| crystal | space group | system | observed | functional | remark | result |
|---|---|---|---|---|---|---|
| Cs<sub>2</sub>H<sub>4</sub>Pd(100) surface | P4<sub>2</sub>/mnm, no. 136 | 15.3-Å-thick slab | - | GGA-PBEsol | - | CBM depth below vacuum 1.4 eV |
| GaHPRb(11-20) surface | P3m1, no. 156 | 5.9-Å-thick slab | - | PET-MAD-S 1.6 (machine-learned potential) | - | surface energy per unit area 0.4 J/m2 |
| O<sub>4</sub>V<sub>2</sub>Zn | I4<sub>1</sub>/amd, no. 141 | point defect Zr<sub>V</sub>, on 1 of 8 sublattice sites | - | r²SCAN | - | electronic DOS in a window of about ±0.4 eV centered on the Fermi energy 0.271 states/eV per atom; DOS spin polarization near E<sub>F</sub> 44.11 %; total magnetization of the cell 2.999 μB; largest on-site spin moment 1.719 μB |
| Ge<sub>2</sub>P<sub>2</sub>Sr | R-3m, no. 166 | point defect S<sub>P</sub>, on 1 of 14 sublattice sites | - | r²SCAN | doubtful: it includes the strain energy of another functional's geometry | substitutional energy -0.3 eV |
| ScTe<sub>2</sub> | C2/m, no. 12 | - | - | GGA-PBEsol | - | calculated energy band gap 0.0 eV |
| AgAlTe2 | I-42d | Cr substituting for Ag, 1 in 8 | - | r2SCAN+rVV10 | - | substitutional energy 0.5 eV |
| Nb<sub>2</sub>Ru<sub>3</sub>Ti(110) surface | P4/mmm, no. 123 | 4.3-Å-thick slab | - | GGA-PBEsol | - | surface energy per unit area 2.4 J/m2 |
| YNbN2O | Pmc21 | (010) surface, 18.5 Å film | - | r2SCAN+D3(BJ) | - | CBM depth below vacuum 3.0 eV |
| Ir<sub>3</sub>V | Pm-3m, no. 221 | - | volume = 13.83 Å³/atom (diffraction) | PET-OMat-S (machine-learned potential) | - | mean atomic volume 14 Å³/atom |
| GeLa<sub>3</sub>S<sub>2</sub>(001) surface | Immm, no. 71 | 18.8-Å-thick slab | - | GGA-PBEsol | - | work function Φ 2.3 eV |
| BaPd2Ga | R-3m | - | - | DFT-LDA | - | electronic DOS in a window of about ±0.2 eV centered on the Fermi energy 0.478 states/eV per atom; average band velocity magnitude at E<sub>F</sub> 5.129 10⁵ m/s |
| Hf<sub>3</sub>N<sub>4</sub>Zr<sub>2</sub> | C2/m, no. 12 | - | - | r²SCAN | - | electronic DOS in a window of about ±0.2 eV centered on the Fermi energy 0.353 states/eV per atom |